Simulation summary

* B$_4$CdCuH$_{16}$ in Cmm2, #35: WC density of states within about 0.4 eV of the Fermi level 0.145 states/eV per atom
* CdHgTe$_3$Zn in P3m1, #156: PET-OMAD-S (machine-learned potential) volume 32.3 Å³ per atom
* PdNiSi2 in Pmn21, +2% uniaxial strain along [001]: LDA density of states within about 0.2 eV of the Fermi level 0.261 states/eV per atom, energy relative to the unstrained cell 2.601 meV/atom, uniaxial stress, positive in tension 3.095 GPa
* TaSnPtS6 in P3m1, -3% uniaxial strain along [1-100]: PBEsol+SOC density of states within about 0.2 eV of the Fermi level 0.221 states/eV per atom
* NiPS$_3$ (nickel phosphorus trisulfide) in C2/m, #12, under biaxial strain of -1% in the (001) plane: HSE06 calculated smallest direct gap 2.953 eV, largest spin moment on one atom 1.452 μB [expt.: NiPS3 (C2/m): optical gap = 1.8 eV (roughly, the onset of absorption above weak d–d peaks, between 10 and 400 K, by spectroscopic ellipsometry, on a single crystal); unstrained NiPS3 (monoclinic layered honeycomb, C2/m): ordered moment = 1.05 μB (for Ni, quoted from earlier experiment)]
* AlC$_2$TaTi$_2$ in P6$_3$/mmc, #194, under biaxial strain of -3.6% in the (0001) plane: PBEsol density of states within about 0.4 eV of the Fermi level 0.352 states/eV per atom, energy relative to the unstrained cell 44.13 meV/atom, mean in-plane stress, positive in tension -16.39 GPa
* CN$_7$Zr$_8$ in C2/m, #12, +3.6% axial strain along [100] at fixed cross-section: PBE mean distance to the nearest neighbour 2.298 Å, shortest distance from Zr to its first shell of neighbours 2.294 Å, longest distance from Zr to its first shell of neighbours 2.383 Å
* AlSb (aluminum antimonide) in Cmcm, #63: HSEsol calculated band gap 0.00 eV [expt.: AlSb (phase not stated): band gap = 1.6 eV (indirect, approximate absorption edge, optical absorption)]
* ordered In$_{0.5}$Ga$_{0.5}$Se in P6$_3$mc, #186: SevenNet-l3i5+D3(BJ) (machine-learned potential) bulk modulus 31 GPa
* GeO$_4$Ti in Cmmm, #65, under biaxial strain of -0.8% in the (001) plane: PBE lattice constant a 6.426 Å, lattice constant b 6.453 Å, lattice constant c 2.934 Å, density 5.036 g/cm³, mean distance to the nearest neighbour 1.927 Å, shortest distance from Ti to its first shell of neighbours 1.946 Å
* beta-tin monosulfide in Cmcm, #63: mBJ calculated smallest direct gap 1.076 eV [expt.: SnS (orthorhombic, Pnma): smallest direct gap = 1.3 eV (bulk)]
* lonsdaleite silicon: PBEsol elastic constant C33 210.3 GPa, elastic constant C44 47.04 GPa, Poisson's ratio (Hill average) 0.235, Vickers hardness (empirical estimate) 9.103 GPa, longitudinal speed of sound in a polycrystal 8.664 km/s, transverse speed of sound in a polycrystal 5.098 km/s [expt.: Si (Fd-3m): Vickers hardness = 12 GPa, longitudinal speed of sound = 8430 m/s, transverse speed of sound = 5420 m/s (average value); Si (phase not stated): Poisson's ratio = 0.22 (isotropic average)]
* LaLuO$_6$Sc$_2$ in I$\bar{4}$2m, #121: r2SCAN calculated smallest direct gap 3.928 eV
* K$_5$LiSe$_3$ in P$\bar{6}$2m, #189: PBE+D3 mean electron mass 0.29 electron masses
* ordered In$_{0.5}$Ga$_{0.5}$Bi in P$\bar{4}$m2, #115: vdW-DF-cx (remark: doubtful) density of states within about 0.2 eV of the Fermi level 0.255 states/eV per atom
* ordered GaTe$_{0.5}$Se$_{0.5}$, 2D form: vdW-DF-cx calculated smallest direct gap 1.355 eV